Computed values

1. Al2Ni5Pt (R-3m): GGA-PBE a-axis lattice constant 4.080 Å, lattice parameter c 20.17 Å, ρ 9.294 g/cm³, average nearest-neighbor distance 2.439 Å, min. Ni–1NN distance 2.380 Å, longest Ni–X distance (X = first-shell neighbor) 3.066 Å
2. ordered Sb2S1.5Te1.5 (Immm): LDA a-axis lattice constant 3.802 Å, length of lattice vector b 5.928 Å, lattice parameter c 22.73 Å, ρ 6.263 g/cm³, average nearest-neighbor distance 2.820 Å, min. Sb–1NN distance 2.690 Å
3. AlB3N4 (Pmm2), at 1 GPa: PBE+D3(BJ) a-axis lattice constant 2.635 Å, length of lattice vector b 6.452 Å, lattice parameter c 4.700 Å, ρ 2.399 g/cm³, average nearest-neighbor distance 1.498 Å, min. B–1NN distance 1.365 Å
4. Co4Pt3Pd (Pmmm), at 8 GPa: GGA-PBEsol a-axis lattice constant 2.623 Å, length of lattice vector b 5.249 Å, lattice parameter c 7.240 Å, ρ 15.45 g/cm³, average nearest-neighbor distance 2.590 Å, min. Co–1NN distance 2.588 Å
5. ordered Sn0.75Si0.25O2 (C2/m): GGA-PBEsol a-axis lattice constant 9.125 Å, length of lattice vector b 6.181 Å, lattice parameter c 4.680 Å, ρ 6.445 g/cm³, average nearest-neighbor distance 1.903 Å, β (conventional cell) 90.09 degrees
6. Cr3Mo4TiN8 (P3m1): r²SCAN a-axis lattice constant 2.807 Å, lattice parameter c 21.77 Å, ρ 7.821 g/cm³, average nearest-neighbor distance 2.093 Å, min. N–1NN distance 2.028 Å, longest N–X distance (X = first-shell neighbor) 2.211 Å
7. LaFe3B4O12 (R32), -0.75% biaxial strain in the (0001) plane: r²SCAN (remark: not the ground state) a-axis lattice constant 9.576 Å, lattice parameter c 7.702 Å, ρ 4.412 g/cm³, average nearest-neighbor distance 1.513 Å, min. B–1NN distance 1.367 Å, longest B–X distance (X = first-shell neighbor) 1.381 Å [measured: unstrained LaFe3B4O12 (R32): a = 9.592, c = 7.597 Å (diffraction)]
8. NiCoGeSi (P21), -1% biaxial strain in the (010) plane: GGA-PBE a-axis lattice constant 4.530 Å, length of lattice vector b 4.602 Å, lattice parameter c 4.539 Å, ρ 7.664 g/cm³, average nearest-neighbor distance 2.364 Å, min. Si–1NN distance 2.346 Å